Calculated properties

| Crystal | Space group | Case | experiment | Method | Calculated E_gap [eV] |
|---|---|---|---|---|---|
| HgCl | I4/mmm | geometry optimized at the r²SCAN+rVV10 level | band gap 3.5 eV | DD-r²SCANH with spin-orbit coupling | 3.96 |
| CaZnOS | P63mc | with r2SCAN cell and atomic positions | band gap 4.27 eV (powder, diffuse reflectance) | PBE0 | 4.73 |
| B1 LaN | - | - | - | r²SCANh | 0.75 |
| CrVO4-type InVO4 | - | with r2SCAN cell and atomic positions | - | r²SCAN's gap plus its shift to 300 K, by r²SCAN's harmonic phonons, and in part a learned potential's expansion of a structure that it relaxed and DFT didn't | 3.00 |